DFT results

At the GGA-PBE level, KCdSb (P63/mmc) shows a magnetic moment per atom of 0.00 μB/atom.

As measured, ZnTiO3 (R-3) has a band gap of 3.06 eV and a density of 5.12 g/cm³ (298 K). According to r²SCANh, LiNbO3-type zinc metatitanate (R3c) has a calculated smallest direct gap of 4.30 eV, a calculated density of 5.26 g/cm^3 and a signed distance to the hull of all other phases (positive above) of 35 meV/atom.

At the r²SCAN level, PtKAs (P63/m) shows a magnetic moment per atom of 0.00 μB/atom.

Measurements on CsSnF3 (P21/c) find a volume of 22.72 Å³/atom (296 K, diffraction). According to rev-vdW-DF2, CsSnF3 (Cmcm) has a cell volume per atom of 23.8 A^3/atom.

At the a learned potential, on a structure that the potential relaxed and DFT didn't level, Fe2CuKS4 (Cm) shows a MLIP-relaxed volume (no DFT relaxation) of 24.84 A^3/atom, a MLIP formation energy (MLIP-relaxed structure, no DFT relaxation) of -0.617 eV per atom and an energy relative to competing phases from a machine-learning potential, on a geometry optimized with the potential but not with DFT of 114 meV/atom.

At the r²SCAN level, Li2ZnF4 (Imma) shows an E_form of -2.91 eV per atom.

At the LDA against the same mixture level, La2CsI5 (I4/mcm) (compare: mixture) shows an energy above the competing phase assemblage in the local-density approximation of 46 meV/atom.

As measured, Rb2Se (Fm-3m) has a cohesive energy of 2.78 eV per atom (heats of formation). At the AFQMC on cohesion (with the RPA's size correction) level, cubic rubidium selenide shows an AFQMC cohesive energy of 2.67 eV per atom and a relative correlation contribution to the cohesive energy of 37 %.

According to RPBE, PdP3 (Im-3) (compare: mixture) has a V_0 (RPBE) of 17.73 A^3/atom and a RPBE formation energy of -0.243 eV per atom.

According to r²SCAN, zinc titanium nitride (I41/amd) has an E_form of -0.93 eV per atom.

According to HSE, Li6NBr3 (Fm-3m) has a calculated E_gap of 3.42 eV.

According to r²SCAN, U4Ba3O13 (I4/mmm) has an E_form of -3.40 eV per atom.

At the r²SCAN level, Hf2CS MAX phase (P63/mmc) shows a magnetic moment per atom of 0.00 μB/atom.

According to r²SCAN+U, Sr4VSb3O14 (Pmc21) has a calculated E_gap of 2.33 eV.

At the r²SCAN level, Re2LiN4 (Pnnm) shows a calculated E_gap of 0.00 eV.

According to PBEsol+U+V, RaBaCoF6 (I4mm) has a d-orbital contribution to the valence band maximum from PBEsol+U+V of 46 %, a mean linear-response U of 7.03 eV and a mean extended Hubbard parameter V for metal–ligand pairs (linear response) of 1.28 eV.

According to optB86b-vdW, PtPdI4 (P42/m) has an E_form of -0.09 eV per atom.

At the r²SCAN level, OsAgO3 (Pnma) shows a calculated smallest direct gap of 0.57 eV.

According to r²SCAN, zinc chromate (I41/amd) has a calculated density of 4.50 g/cm^3 and a cohesive energy of 4.40 eV per atom.

According to r²SCAN, InCs3Cl6 (F-43m) has a K_0 of 14 GPa.

At the r²SCAN level, AlGd2Ge2 (P4/mbm) shows an E_form of -0.77 eV per atom.

According to r²SCAN, Pt2NiZnO6 (Cmmm) has an E_form of -0.97 eV per atom.

At the r²SCAN level, PtLaGe (R32) shows a calculated density of 10.07 g/cm^3, a signed distance to the hull of all other phases (positive above) of 18 meV/atom, a cohesive energy of 5.69 eV per atom and a DOS at the Fermi level of 0.32 per eV per atom.

At the r²SCAN level, ZrPtBe2 (Cmcm) (no spin) shows a cell volume per atom of 13.7 A^3/atom.

In the lab, MnV2O6 (C2/m) shows a volume of 11.39 Å³/atom (diffraction). According to r²SCAN, manganese metavanadate (C2) has a cell volume per atom of 22.9 A^3/atom.

At the r²SCAN level, Cs2NaTiF6 (Fm-3m) shows a shear modulus G of 18.4 GPa and an E of 48 GPa.

At the HSE level, AgLuSe2 (P-421m) shows a calculated E_gap of 1.87 eV.

At the GGA-PBE level, trivanadium tetrasulfide (C2/m) shows a K_0 of 98 GPa.

In experiments on Mg2NiH4 (C2/m), the volume is 9.81 Å³/atom (diffraction). According to r²SCAN, magnesium nickel hydride (I-42m) has a cell volume per atom of 9.9 A^3/atom.

At the r²SCAN level, PtSrBaH6 (Pcca) shows a calculated density of 5.94 g/cm^3, a signed distance to the hull of all other phases (positive above) of 6 meV/atom and a cohesive energy of 3.28 eV per atom.

In the lab, AlGaO3 (alloy, R-3c) shows a band gap of 6.45 eV (film, XPS energy-loss onset). At the HSE level, AlGaO3 (R3c) shows a calculated smallest direct gap of 5.97 eV.

At the r²SCAN+D4 level, H2O2Cl4 (C2) shows a calculated density of 2.08 g/cm^3.